When Lu2SiO5 in P21/c is calculated with GW (G0W0 from r2SCAN), the theoretical band-gap energy is 7.2 eV. Experiment gives Lu2SiO5 (C2/c) an optical gap of 6.6 eV (8 K). We ran HSE06 on Ag2MnGeTe4 in Pmn21, No. 31 and found that its theoretical band-gap energy is 1.0 eV. We ran HSE06 on K2ScPaSe4 in P2/m, No. 10 and found that its theoretical band-gap energy is 0.0 eV. We ran HSE06 on Cs2LaGdS4 in P-3m1, No. 164 and found that its theoretical band-gap energy is 3.2 eV. When BaBiF5 in Pbcm is calculated with HSE06, the theoretical band-gap energy is 6.9 eV. We ran HSE06 on Rb3TlNp2S6 in C2/m and found that its theoretical band-gap energy is 1.6 eV. When CsKPtH2 in R3m, No. 160 is calculated with HSE06, the theoretical band-gap energy is 3.2 eV. When Li4RhCuSn2 in P-4m2, No. 115 is calculated with HSE06, the theoretical band-gap energy is 0.0 eV. When Ca2SiSe4 in P21/m, No. 11 is calculated with HSE06, the theoretical band-gap energy is 2.8 eV. We ran HSE06 on Ca2Mg(NO3)6·12H2O in R-3 and found that its theoretical band-gap energy is 5.8 eV. We ran r2SCAN+rVV10 on SrAl2Cl8 in I41/acd, No. 142 and found that its theoretical band-gap energy is 6.3 eV. When Ba2PuO5(OH) in P1, No. 1 is calculated with r2SCAN+U, the theoretical band-gap energy is 2.1 eV.